Computed values

- tetragonal Fe6CoPt (P4/mmm), Mn substituting for Fe (site 3 of 3), 8.33% Mn doping: PBEsol lattice constant a 4.049 Å, lattice constant c 5.756 Å, mean distance from the doped site to its 8 nearest neighbours 2.541 Å, change in volume per atom 0.094 %
- monoclinic ordered Cs0.5K0.5O (C2/c), Ba substituting for K, 1 out of 8: r2SCAN lattice constant a 7.256 Å, lattice constant b 7.623 Å, lattice constant c 7.027 Å, mean distance from the doped site to its 4 nearest neighbours 2.629 Å, change in volume per atom 5.003 %
- orthorhombic ordered ZnS0.75Te0.25 (Amm2), As substituting for Te, 1 out of 4: r2SCAN lattice constant a 3.846 Å, lattice constant b 7.877 Å, lattice constant c 11.24 Å, mean distance from the doped site to its 4 nearest neighbours 2.375 Å, change in volume per atom -1.935 %
- Ga3AlAs2Sb2 (Amm2), Ge substituting for As (next to 2 Al and 2 Ga), 12.5% Ge: r2SCAN lattice constant a 4.179 Å, lattice constant b 8.361 Å, lattice constant c 11.83 Å, mean distance from the doped site to its 4 nearest neighbours 2.457 Å, change in volume per atom 0.084 %
- 6R-tantalum diselenide, Cr substituting for Ta (site 1 of 2), 1 out of 8: rVV10 lattice constant a 3.518 Å, lattice constant c 38.09 Å, mean distance from the doped site to its 6 nearest neighbours 2.561 Å, change in volume per atom -0.002 %
- cubic PdAl (P213), Au substituting for Pd, 1 out of 16: r2SCAN lattice constant a 4.875 Å, mean distance from the doped site to its 13 nearest neighbours 2.818 Å, change in volume per atom 0.617 %
- PtNi3 (R-3m): r2SCAN lattice constant a 5.122 Å, lattice constant c 6.283 Å, density 12.95 g/cm³, mean distance to the nearest neighbour 2.561 Å, mean distance from Pt to its 12 nearest neighbours 2.562 Å
- tetragonal Y3Fe4Si4 (I-42m), Ti substituting for Y, 1 out of 9: r2SCAN lattice constant a 7.103 Å, lattice constant c 6.901 Å, mean distance from the doped site to its 8 nearest neighbours 2.755 Å, change in volume per atom -1.740 %
- orthorhombic VCu5Al2 (Pmmm): r2SCAN lattice constant a 4.138 Å, lattice constant b 4.138 Å, lattice constant c 5.891 Å
- tetragonal PdO (P42/mmc): r2SCAN lattice constant a 3.053 Å, lattice constant c 5.367 Å [measured: a = 3.046, c = 5.339 Å]
- tetragonal BaAg2GaSn (P4/nmm), Mg substituting for Sn, 25% Mg doping: r2SCAN lattice constant a 4.733 Å, lattice constant c 11.11 Å, mean distance from the doped site to its 4 nearest neighbours 2.871 Å, change in volume per atom -1.117 %
- cubic Fe7Rh (Im-3m), Co substituting for Rh, 1 out of 4: PBEsol lattice constant a 5.672 Å, mean distance from the doped site to its 8 nearest neighbours 2.411 Å, change in volume per atom -1.434 %
- TaVMo, (100) film, roughly 8 angstroms thick, using the ordered phase's crystallographic axes: PBEsol lattice constant a 3.123 Å, lattice constant b 9.403 Å, mean distance to the nearest neighbour 2.570 Å, height between the outermost atoms 6.080 Å
- monoclinic Ti3SnO8 (P2): r2SCAN lattice constant a 4.600 Å, lattice constant b 5.589 Å, lattice constant c 4.970 Å
- trigonal ScFe8Al3 (P3m1), In substituting for Al (next to 4 Al and 12 Fe), 1 out of 9: r2SCAN lattice constant a 4.884 Å, lattice constant c 7.882 Å, mean distance from the doped site to its 16 nearest neighbours 2.906 Å, change in volume per atom 1.373 %
- α-triphosphorus pentanitride (C2/c), Sn substituting for P (site 1 of 2), 1 out of 12: r2SCAN lattice constant a 8.238 Å, lattice constant b 5.892 Å, lattice constant c 9.358 Å, mean distance from the doped site to its 4 nearest neighbours 1.958 Å, change in volume per atom 3.993 %
- triclinic Hf2TaS4Se2 (P-1): r²SCAN+D3(BJ) lattice constant a 3.564 Å, lattice constant b 6.056 Å, lattice constant c 9.465 Å
- monoclinic Sc2FeSiSn (C2/m): PBEsol lattice constant a 10.12 Å, lattice constant b 4.020 Å, lattice constant c 9.931 Å
- cubic VNi2Al (Fm-3m): r2SCAN lattice constant a 5.748 Å [measured: a = 5.803 Å (experimental value quoted from da Rocha et al.)]
- Ti3Zn3N (Fd-3m), Cd substituting for Zn (12-fold site), 1 in 12: PBEsol lattice constant a 11.39 Å, mean distance from the doped site to its 12 nearest neighbours 2.762 Å, change in volume per atom 1.793 %
- sinoite (disilicon dinitride oxide), Se substituting for O, 1 out of 12: HSE06 lattice constant a 8.998 Å, lattice constant b 5.500 Å, lattice constant c 4.858 Å, mean distance from the doped site to its 2 nearest neighbours 2.212 Å, change in volume per atom 1.094 %
- orthorhombic AgGaSeTe (I212121), Sn substituting for Ga, 1 out of 8: r2SCAN lattice constant a 6.149 Å, lattice constant b 6.308 Å, lattice constant c 11.69 Å, mean distance from the doped site to its 4 nearest neighbours 2.798 Å, change in volume per atom 2.266 %
- kyanite (Al2SiO5) (P-1), Sb substituting for Al (site 4 of 4), 1 out of 8: HSE06 lattice constant a 5.744 Å, lattice constant b 7.274 Å, lattice constant c 8.099 Å, mean distance from the doped site to its 6 nearest neighbours 2.210 Å, change in volume per atom 7.883 %
- tetragonal Zr2CrZn (P4/mmm): r2SCAN lattice constant a 3.300 Å, lattice constant c 6.499 Å, density 7.035 g/cm³, mean distance to the nearest neighbour 2.816 Å, shortest distance between two atoms 2.787 Å